Calculated properties

When L12 Pd<sub>3</sub>Fe is calculated with r²SCAN (remark: doubtful), the avg. Fermi velocity v<sub>F</sub> is 3.668 10⁵ m/s.

We ran AM05 on a VMoN<sub>2</sub>(11-20) slab (P6<sub>3</sub>/mmc) (6.9-Å-thick slab) and found that its N(E) within ~0.2 eV of E<sub>F</sub> is 0.603 states/eV per atom.

When fcc Ag is calculated with r²SCAN, the lattice parameter a is 4.105 Å. Experimentally, Ag (Fm-3m) has a = 4.085 Å.

We ran PBEsol on the (001) surface of orthorhombic InS (Pnnm) (7.9 Å film) and found that its calculated smallest valence-to-conduction band gap at the same k-point is 1.368 eV. As measured, bulk InS (orthorhombic, Pnnm) has a smallest direct gap of 2.58 eV (single crystal, 10 K, optical absorption).

We ran rev-vdW-DF2 on PbSi<sub>4</sub>C<sub>4</sub>Sn (R3m) and found that its cell volume per atom is 14.2 Å³/atom.

We ran PBEsol on RuNiGe<sub>2</sub> (P2<sub>1</sub>) and found that its lattice parameter a is 4.698 Å, its lattice parameter b is 4.759 Å, its c-axis length is 4.739 Å, its ρ is 9.560 g/cm^3, its avg. NN distance r<sub>NN</sub> is 2.422 Å and its conventional unit-cell parameter β is 90.10 degrees.

When the (001) surface of diamond-cubic Ge (Fd-3m) (5.8 Å film, hydrogen-capped) is calculated with HSEsol, the CBM depth below vacuum is 3.01 eV.

We ran LDA on Si substituting for Al (site 2 of 4) in YGaAl4N6 (Cm) (1 in 8) (remark: doubtful: it includes the strain energy of another functional's geometry) and found that its substitution energy is 2.46 eV.

When Si7Ge (P-43m) is calculated with r²SCAN, the lattice parameter a is 5.465 Å.

We ran HSE06 on a sheet of H<sub>2</sub>CoO<sub>2</sub> (P-3m1) (number of layers: 2) and found that its highest spin moment of any atom is 2.724 μ_B.

When a neutral W vacancy in TaWSi4 (C2/m) (36-atom cell) is calculated with r²SCAN, the N(E) within ~0.4 eV of E<sub>F</sub> is 0.274 states/eV per atom.

We ran MS2 on HfSSe (P3m1) and found that its calculated width of the largest electronic gap close to E<sub>F</sub> is 0.732 eV and its calculated electronic gap between occupied and empty levels is 0.732 eV.

We ran r²SCAN on gallium replacing tin in ZrNi<sub>4</sub>Sn (F-43m) (substituted fraction x = 1/4) and found that its N(E) within ~0.4 eV of E<sub>F</sub> is 0.826 states/eV per atom.

When the neutral nitrogen vacancy in VWN<sub>2</sub> (Imm2) (periodic cell with 32 atoms) is calculated with r²SCAN, the N(E) within ~0.4 eV of E<sub>F</sub> is 0.409 states/eV per atom.

We ran rSCAN on a SnGe<sub>2</sub>SeTe<sub>2</sub>(11-20) slab (P3m1) (8.4-Å-thick slab) and found that its CBM depth below vacuum is 4.07 eV.

When H4PF (P63mc) is calculated with PBEsol, the lattice parameter a is 5.745 Å and the c-axis length is 9.281 Å.

When a sheet of 2H-TaS<sub>2</sub> (layer number N = 1) is calculated with PBE+D3(BJ), the energy of cleavage is 0.56 J/m².

When a K2NiF4-type Sr<sub>2</sub>VO<sub>4</sub>(001) slab (12.6-Å-thick slab) is calculated with AM05, the WF is 1.23 eV.

When a neutral selenium-on-tin antisite defect (next to 6 Se) in SnMoS<sub>2</sub>Se<sub>2</sub> (P3m1) (periodic cell with 36 atoms) is calculated with rVV10, the N(E) within ~0.4 eV of E<sub>F</sub> is 0.241 states/eV per atom.

We ran vdW-DF2 on Ga<sub>2</sub>AlAs<sub>3</sub> (P-4m2) and found that its calculated width of the largest electronic gap close to E<sub>F</sub> is 0.794 eV and its calculated electronic gap between occupied and empty levels is 0.794 eV.

When zinc-blende BSb is calculated with r2SCAN+D3(BJ), the bulk elastic modulus is 107 GPa.

When a sheet of SnSb<sub>2</sub>Te<sub>4</sub> is calculated with HSE06, the calculated width of the largest electronic gap close to E<sub>F</sub> is 0.788 eV and the calculated electronic gap between occupied and empty levels is 0.788 eV.

When CdZnSe<sub>2</sub> (R3m) is calculated with Stillinger-Weber (force field), the cell volume per atom is 25.1 Å³/atom.

When the (110) surface of Cu2InAl3 (Fmm2) (4.3 Å film) is calculated with PBE (remark: doubtful), the N(E) within ~0.2 eV of E<sub>F</sub> is 0.594 states/eV per atom.

When a rock-salt ZrN(001) slab (6.8-Å-thick slab) is calculated with PBE (remark: doubtful: the k-mesh, or the interpolation on it, may be too coarse), the WF is 2.26 eV. In the lab, ZrN (Fm-3m) shows a work function of 3.9 eV.

We ran PBE on a L12 Fe<sub>3</sub>Pd(111) slab (8.6-Å-thick slab) and found that its avg. NN distance r<sub>NN</sub> is 2.589 Å, its film thickness (nucleus to nucleus) is 6.524 Å and its separation of the closest pair of atoms is 2.564 Å.

When Sb<sub>2</sub>Se<sub>2</sub>S (Pnma) is calculated with LDA (remark: doubtful: it includes the strain energy of another functional's geometry), the mixing enthalpy with respect to Pnma Sb<sub>2</sub>Se<sub>3</sub> and Pnma Sb<sub>2</sub>S<sub>3</sub> is 8.749 meV/atom.

When Ba2HfZrO6 (P4/mmm) is calculated with PBEsol, the lattice parameter a is 4.172 Å and the c-axis length is 8.347 Å.

When a ThRu<sub>2</sub>Ge<sub>2</sub>(100) slab (I4/mmm) (4.2-Å-thick slab) is calculated with MACE-MPA-0 (machine-learned potential), the surface energy is 1.45 J/m².

When BaCu<sub>2</sub>As<sub>2</sub> (I4/mmm) is calculated with PBEsol, the enthalpy of formation is -0.54 eV/atom.

We ran PET-OMat-S (machine-learned potential) on Ru<sub>2</sub>CoPtAl<sub>4</sub> (P4/mmm) (remark: without LO-TO splitting) and found that its highest Γ-point phonon frequency is 385 cm-1.

We ran PBEsol on a neutral nitrogen interstitial in HfZr<sub>5</sub>N<sub>6</sub> (C2/m) (periodic cell with 24 atoms) and found that its max. displacement of host atoms is 0.301 Å.